Computed values

Compound  Symmetry  System  Method  Calculated Eg^dir [eV]  experiment
SrTe  P6₃/mmc, no. 194  -  DFT-HSE06  2.910  SrTe (Fm-3m): smallest direct gap 3.6 eV (optical spectroscopy)
BeO  P4₂/mnm, no. 136  +2% (110) biaxial strain, out-of-plane dimension fixed  DFT-PBEsol  6.727  unstrained BeO (wurtzite, P63mc): band gap 10.6 eV
AsNO  Cc  on the lattice of PNO  GW (G0W0 from r2SCAN)  5.726  -
3R-WS₂  -  +1.5% shear deformation between [11̄00] and [112̄0]  HSE06+D3(BJ)  2.367  unstrained WS2 (3R, R3m): smallest direct gap 2.06 eV (77 K, A exciton transition energy, exciton binding not added)
Hf₂TiSiO₈  Cmm2, no. 35  -  DFT-HSE06  3.763  -
LiLa₂AuO₂Te₂  P4̄m2, no. 115  -  DFT-HSE06  2.182  -
ordered Ge₀.₅Si₀.₅C  P6̄m2, no. 187  +1% strain applied along the [112̄0] axis  r2SCAN+rVV10  1.826  -
Li₂TlPBr₆  R3̄, no. 148  -  DFT-HSE06  2.853  -